Cs₂Rb₂TeSe [Aem2, no. 39] | r²SCAN | ΔEf: -1.2 eV per atom
BaBiPS4 [C2/m] | GGA-PBEsol | electronic DOS in a window of about ±0.4 eV centered on the Fermi energy: 0.322 states/eV per atom
AuSbAs [P2₁3, no. 198], at 4 GPa | r²SCAN | unit cell dimension a: 6.406 angstrom | theoretical density: 9.946 g/cc | mean nearest-neighbor separation: 2.620 angstrom | shortest Au–neighbor distance in the first coordination shell: 2.607 angstrom | maximum first-shell Au–neighbour separation r_max: 2.732 angstrom | relative change in volume ΔV/V0: -3.905 %
NiF2 [Pa-3], on the lattice of PdF2 | PBEsol+DMFT | maximum long-time d-shell magnetic moment in the paramagnetic phase: 1.955 μ_B | largest unscreened (instantaneous) d-shell local moment: 1.966 μ_B
L10 CoNi [P4/mmm, no. 123], started as Cmmm | WC | net magnetic moment μ: 1.2 μB/atom; vs measured: CoNi (alloy, Fm-3m): saturation moment per atom 1.235 μB (magnetic induction)
LiCa₂AlSe₄ [I4̄, no. 82] | PET-MAD-S 1.6 (machine-learned potential) | bulk elastic modulus: 35 GPa
Rb2SnBr2I2 [I4/mmm] | GGA-PBEsol | bulk elastic modulus: 15 GPa
BaSrZrS₄ [I4mm, no. 107] | r²SCAN (remark: doubtful) | conduction-band effective mass: 0.28 mₑ